First-principles data

- intermetallic Ag₃AuAl₄ [No. 123]: GGA-PBEsol atomic volume 16.2 Å^3/atom
- Fe5Ir [C2/m]: vdW-DF-C09 D(E) averaged from about 0.2 eV below to about 0.2 eV above EF 0.778 states/eV per atom, spin polarization near the Fermi level 14.21 %, max. atomic spin moment ms 2.592 Bohr magnetons
- Ga₂S₃ (gallium(III) sulfide) [No. 44]: PET-MAD-S 1.6 (machine-learned potential) isotropic average of the lattice thermal conductivity tensor at 300 K 12.97 W m-1 K-1, direction-averaged lattice contribution to the thermal conductivity at 300 K with every element isotopically pure 13.23 W m-1 K-1
- intermetallic ZrGa₂ [No. 63]: GGA-PBEsol atomic volume 17.9 Å^3/atom [experiment: ZrGa2 (Cmmm): volume 17.69 Å³/atom (diffraction)]
- Ti2VSi3 [Amm2], at 8 GPa: r²SCAN longest Ti–neighbour distance in the first coordination sphere 2.847 Å, relative volume change -4.582 %
- potassium europium bismuth sulfide K₃EuBi₂S₆ [No. 12]: GGA-PBEsol formation energy per atom -1.11 eV/atom
- γ-molybdenum monocarbide, +2% biaxial strain in the (0001) plane, other dimensions held: GGA-PBEsol D(E) averaged from about 0.2 eV below to about 0.2 eV above EF 0.223 states/eV per atom, avg. Fermi velocity vF 5.557 10⁵ m/s, E_strain 20.99 meV/atom, average in-plane stress (tensile positive) 15.83 GPa
- cesium strontium magnesium sulfide Cs₂SrMg₂S₄ [No. 12]: optB86b-vdW calculated VBM–CBM gap 2.67 eV
- yttrium titanium nitride YTiN₂ [No. 166]: PBEsol+DMFT largest screened d-shell local moment in the paramagnetic phase 0.095 Bohr magnetons, highest instantaneous on-site magnetic moment of the d electrons 1.369 Bohr magnetons, mass enhancement m*/m 1.135
- intermetallic BaY₂Ag₃ [No. 123]: PET-OMat-S (machine-learned potential) lowest q = 0 optical phonon frequency ν_opt (minus sign if imaginary) 44.41 cm-1
- gallium silver sulfide Ga₅AgS₈ [No. 216]: r²SCAN formation energy per atom -0.66 eV/atom
- PbZrO₃ (lead zirconate) [No. 11], at 8 GPa: PET-OMat-S (machine-learned potential) atomic volume 13.3 Å^3/atom [experiment: PbZrO3 (Pbam) at ambient pressure: volume 14.27 Å³/atom (100 K, diffraction)]
- intermetallic PtRhCuAl₃ [No. 25]: GGA-PBEsol formation energy per atom -0.37 eV/atom
- intermetallic MoGa₂Al [No. 139]: r²SCAN D(E) averaged from about 0.2 eV below to about 0.2 eV above EF 0.738 states/eV per atom, avg. Fermi velocity vF 3.495 10⁵ m/s, ħω_p (directional average) 4.551 eV, Drude plasma frequency for light polarized in the basal plane 4.003 eV, ωp ∥ c 5.486 eV, directionally averaged resistivity–mean free path product 10.26 10⁻¹⁶ Ω m²
- MgCd4S2Se3 [Imm2]: PET-OMat-S (machine-learned potential) formation energy per atom -0.77 eV/atom
- ordered Ti₀.₅Zr₀.₅MoSi [No. 107]: r²SCAN atomic volume 16.4 Å^3/atom
- intermetallic MgZr₆Al [No. 123]: GGA-PBEsol (remark: without LO-TO splitting) highest Γ-point phonon frequency 266 cm-1
- zirconium titanium aluminum silicide Zr₃Ti₃Al₂Si [No. 189], on the lattice of Zr3Ti3Sn2Si: HISS D(E) averaged from about 0.2 eV below to about 0.2 eV above EF 0.576 states/eV per atom
- MoAu6Al [P4/mmm]: PBEsol+SOC (remark: not the ground state; doubtful: the run may have ended in a false, metastable or unconverged electronic or spin state) D(E) averaged from about 0.2 eV below to about 0.2 eV above EF 0.902 states/eV per atom, max. atomic spin moment ms 0.004 Bohr magnetons
- LiGa₃As₂Te₂ [No. 115]: r²SCAN atomic volume 26.0 Å^3/atom
- SbNTe [No. 14], +2% biaxial strain in the (001) plane: PET-OMat-S+D3(BJ) (machine-learned potential) (remark: doubtful: it relaxed to a cell whose proportions differ from the given one's by over 8%; without LO-TO splitting) highest Γ-point phonon frequency 2408 cm-1
- cadmium silver gallium telluride Cd₂AgGaTe₄ [No. 121], on the lattice of Mg2AgGaTe4: mBJ calculated smallest valence-to-conduction band gap at the same k-point 1.475 eV
- LiInTe2 [P-3m1], at 2 GPa: LDA lowest q = 0 optical phonon frequency ν_opt (minus sign if imaginary) 97.01 cm-1
- intermetallic MnFeInGa [No. 47]: r2SCAN+SOC D(E) averaged from about 0.2 eV below to about 0.2 eV above EF 0.370 states/eV per atom, max. atomic spin moment ms 3.608 Bohr magnetons, largest single-atom μ_orb (magnitude) 0.047 Bohr magnetons
- manganese gallium germanide MnGaGe [No. 129], -2.4% uniaxial strain along [100], other dimensions held: GGA-PBEsol (remark: doubtful) E_strain 4.515 meV/atom
- Mg2KInS4 [I-42m]: r²SCAN atomic volume 25.2 Å^3/atom
- intermetallic La₇In [No. 225], +3% uniaxial strain along [110]: HSE06 calculated VBM–CBM gap 0.00 eV
- Al₃NP₂ [No. 115], +1.5% uniaxial strain along [001]: r2SCANh atomic volume 16.5 Å^3/atom
- lutetium gallium oxide LuGaO₃ [No. 167]: HISS calculated smallest valence-to-conduction band gap at the same k-point 6.907 eV, harmonic average of the effective mass of holes over crystal directions 1.402 m_e
- RbNaTeCl₆ [No. 149], -2.4% uniaxial strain along [1-100]: HSE06 calculated VBM–CBM gap 3.95 eV
- Ag2CdZrSe2Te2 [Fmm2]: r2SCAN+rVV10 formation energy per atom -0.55 eV/atom
- InAlNSb [No. 17]: MACE-MPA-0 (machine-learned potential) (remark: without LO-TO splitting) highest Γ-point phonon frequency 589 cm-1